Computed values

Crystal & Space group & Case & observed & Functional & Remark & Result \\
\hline
MnAl2Ge & P4/nmm & - & - & DFT-r2SCAN & - & net magnetic moment μ 0.0 μ_B/atom \\
PbTa2S4 (100) & Pmc2_1 & another cut of the same face & - & DFT-r2SCAN & - & surface energy γ 0.3 J m⁻² \\
MnNi2 & Immm & - & - & DFT-r2SCAN & - & cell volume per atom 11 Å³ per atom \\
CuAl3 & P4/mmm & - & - & DFT-r2SCAN & - & cell volume per atom 15 Å³ per atom \\
Li2NiZnSb2 & Pna2_1 & - & - & DFT-r2SCAN & - & crystallographic density Dx 5.76 g/cm^3; energy above the lowest-energy combination of other phases 95 meV/atom; crystal binding energy relative to isolated atoms 2.77 eV atom⁻¹; total DOS at the Fermi energy 0.45 per eV per atom \\
YTcN2 & Pnma & (103) surface & - & DFT-r2SCAN & - & r2SCAN E_ads(CH4, molecular) -0.24 eV \\
CsVO2(SO4) & Pbcm & - & - & DFT-r2SCAN & - & computed Eg 2.1 eV \\
KBa7V4O16TeI & P1 & (11-1) surface & - & DFT-r2SCAN & may be polar & surface energy γ 0.5 J m⁻² \\
Li2W2O7 & P2_1/c & - & Li2W2O7 (P-1): volume = 12.26 Å³/atom (diffraction) & DFT-r2SCAN & - & cell volume per atom 13 Å³ per atom \\
Hf3O3N2 & Cmcm & - & - & DFT-HSE06 & - & computed Eg (direct) 4.74 eV \\
Sc2Nb2F13 & P-1 & element: F, temperature: 800, vacancies: 0 & - & PET-OMat corrected by r²SCAN, by classical dynamics & from simulated cells that differ widely & log₁₀ D*_F (800 K, perfect crystal, MD with DFT-corrected potential, value or upper limit) -6.25 cm²/s; Ea for F diffusion (perfect lattice, DFT-corrected MLIP-MD) 0.34 eV \\
Na2TiO3 & Cmc2_1 & - & - & DFT-r2SCAN & - & electron self-trapping energy 0.84 eV; self-trapped electron level depth 1.98 eV; Ti-site electron polaron level below the conduction band edge 1.98 eV \\
RbTa3Mo6Si18N36 & P-6 & - & - & DFT-r2SCAN & - & bulk modulus K 76 GPa \\
La3Al2O7 & I4/mmm & - & - & DFT-r2SCAN & - & bulk modulus K 189 GPa \\
Sb4Se3 & R-3m & - & - & r²SCAN+rVV10 & - & bulk modulus K 36 GPa \\
CdTa27WSi8N40 & R3m & - & - & DFT-r2SCAN & - & crystallographic density Dx 11.69 g/cm^3; energy above the lowest-energy combination of other phases 58 meV/atom; crystal binding energy relative to isolated atoms 7.12 eV atom⁻¹; total DOS at the Fermi energy 0.05 per eV per atom \\